First-principles data

| Crystal | Space group | Functional | Remark | Highest phonon wavenumber at q = 0 (without LO–TO splitting) [cm^-1] | expt. |
|---|---|---|---|---|---|
| FeNaAs | No. 129 | r²SCAN | without LO-TO splitting | 257 | highest zone-centre phonon = 281 cm⁻¹ (single crystal, polarised Raman scattering) |